{"formula": "AlCo5Th4Si14", "sg": "I4, tetragonal", "case": "interstitial He atom (He_i)", "xc": "r2SCAN", "binding energy of a single interstitial He atom [eV]": -0.32, "excess volume of the cell with one added He atom over the pristine cell [Å³]": 1.4, "change in total magnetic moment of the cell on adding one He atom [Bohr magnetons]": 0.00}
{"formula": "Cd2MgO3", "sg": "Cmc21, orthorhombic", "xc": "a fit to the RPA's screening (on r²SCAN's bands)", "screening wavenumber [Å⁻¹]": 1.31}
{"formula": "Ta2HfN2", "sg": "R-3m, rhombohedral", "xc": "r2SCAN", "net magnetic moment μ [μB per atom]": 0.00}
{"formula": "ErLuNi", "sg": "Pnma", "case": "(001) surface, no spin", "xc": "r2SCAN", "work function [eV]": 2.75}
{"formula": "SnAg3Ge4P6", "sg": "I-42m, tetragonal", "case": "(111) facet", "xc": "r2SCAN", "remark": "may be polar", "surface formation energy [J/m²]": 0.82}
{"formula": "Cu4MgSc", "sg": "F-43m, cubic", "case": "(211) facet", "xc": "r2SCAN", "surface formation energy [J/m²]": 1.63}
{"formula": "CuIn2(AsF6)F8", "sg": "P-1", "case": "(001) surface", "xc": "HSE06, as a correction to r²SCAN+rVV10", "ionisation potential at the HSE06 level [eV]": 12.29, "HSE06 electron affinity of the most stable surface [eV]": 9.39}
{"formula": "HfLi2O3", "sg": "C2/c, monoclinic", "xc": "r2SCAN", "ρ_calc [g/cm3]": 6.70, "formation energy ΔEcp relative to the most competing phases [meV atom⁻¹]": -23, "cohesive energy Ec [eV/atom]": 6.01, "observed": "HfLi2O3 (Cc): density = 6.54 g/cm³ (directly measured, not X-ray density)"}
{"formula": "Zn2Y11SrS10", "sg": "P4/nmm, tetragonal", "xc": "r2SCAN", "B0 [GPa]": 84}
{"formula": "Ag3SbS3", "sg": "P212121, orthorhombic", "xc": "r2SCAN", "hydrogenic donor binding energy [meV]": 76.7, "orbit radius of a donor electron in the hydrogenic model [angstrom]": 8.7, "static dielectric constant for point-charge screening": 11.0}
{"formula": "HfGe8Si3Se24", "sg": "P1, triclinic", "xc": "r²SCAN+rVV10", "net magnetic moment μ [μB per atom]": 0.00}
{"formula": "Sc2GeSe", "sg": "P4/nmm", "case": "(001) surface", "xc": "the study of adsorption in HSE06+D4 (starting from r²SCAN's structures)", "ΔE_O* (HSE06+D4) [eV]": 0.84}
{"formula": "PbMg3Ti4O12", "sg": "Im-3", "case": "(211) surface", "xc": "r2SCAN", "surface formation energy [J/m²]": 1.11}
{"formula": "Na3LiC4O8", "sg": "P-1, triclinic", "xc": "G0W0 from r²SCAN, before the exciton", "calculated G0W0 band gap without excitonic effects [eV]": 7.23}
{"formula": "Sn3Pb5La2", "sg": "Cmmm, orthorhombic", "case": "(010) facet", "xc": "the study of adsorption in HSE06 (starting from r²SCAN's structures)", "O adsorption energy (HSE06) [eV]": 1.10}
{"formula": "CrGa2La3O9", "sg": "P212121, orthorhombic", "xc": "r2SCAN", "B0 [GPa]": 182}
{"formula": "Ga2ZrSi", "sg": "Cmcm, orthorhombic", "case": "(010) facet", "xc": "r2SCAN", "work function [eV]": 4.30}
{"formula": "Au2Ti", "sg": "I4/mmm, tetragonal", "case": "(110) facet", "xc": "r2SCAN", "work function [eV]": 4.75}
{"formula": "W2ScAuN4", "sg": "P63/mmc, hexagonal", "xc": "r2SCAN", "ΔHf [eV/atom]": -0.80}
{"formula": "Pd6B", "sg": "C2/c, monoclinic", "case": "(13-3) facet", "xc": "r²SCAN+rVV10", "surface formation energy [J/m²]": 1.98}
{"formula": "Ge2VO6", "sg": "Cmmm", "xc": "r²SCAN+U", "modulus of rigidity [GPa]": 147, "Young modulus [GPa]": 370}
{"formula": "MnIr3", "sg": "P63/mmc", "xc": "r2SCAN", "calculated VBM–CBM gap [eV]": 0.00}
{"formula": "Pd24CuEr4Na3O32", "sg": "Imm2, orthorhombic", "xc": "HSE06", "remark": "4f moments left out", "net magnetic moment μ [μB per atom]": 0.00}
{"formula": "Ca2Al2S5", "sg": "C2/c", "case": "(010) surface", "xc": "r2SCAN", "surface formation energy [J/m²]": 0.38}
{"formula": "Sc3KS5", "sg": "Pnma, orthorhombic", "xc": "r2SCAN", "net magnetic moment μ [μB per atom]": 0.00}
{"formula": "AlGaLuGdO6", "sg": "P-1, triclinic", "case": "(-112) facet, against: GaN", "xc": "r2SCAN", "remark": "about 0.3 eV less on a face of like energy", "depth of the valence band maximum below the vacuum level in semilocal DFT [eV]": 7.26, "electron affinity (semilocal DFT) [eV]": 2.07}
{"formula": "γ-Fe2SiO4", "sg": "Fd-3m, cubic", "xc": "harmonic phonons (r²SCAN, with PBEsol+U's Born charges)", "lowest Γ-point optical phonon frequency (r2SCAN, negative if imaginary) [cm-1]": 142, "max. phonon frequency at q = 0 (r2SCAN, without NAC) [cm-1]": 920, "lowest r2SCAN vibrational frequency among modes that double the unit cell (negative for an imaginary mode) [cm-1]": 95, "largest-magnitude imaginary frequency in the r2SCAN phonon spectrum (shown as negative, 0 if none) [cm-1]": 0, "r²SCAN maximum phonon frequency ω_max [cm-1]": 990, "r²SCAN mean phonon frequency [cm-1]": 413, "observed": "Fe2SiO4 (Pnma): highest zone-centre phonon = 947 cm⁻¹ (293 K, polarized Raman spectroscopy)"}
{"formula": "Ti2ON2", "sg": "P1, triclinic", "xc": "r2SCAN", "volume per atom [A^3/atom]": 10.5}
{"formula": "CsKBa5Nb8O26", "sg": "Imm2", "xc": "r2SCAN", "net magnetic moment μ [μB per atom]": 0.00}
{"formula": "W2HfN4", "sg": "Pbcn, orthorhombic", "xc": "r2SCAN", "volume per atom [A^3/atom]": 11.2}
{"formula": "La23TcO48", "sg": "Pm, monoclinic", "xc": "r2SCAN", "volume per atom [A^3/atom]": 15.4}
{"formula": "Al24SnGe4TcO48", "sg": "C2/m, monoclinic", "xc": "r2SCAN", "volume per atom [A^3/atom]": 10.1}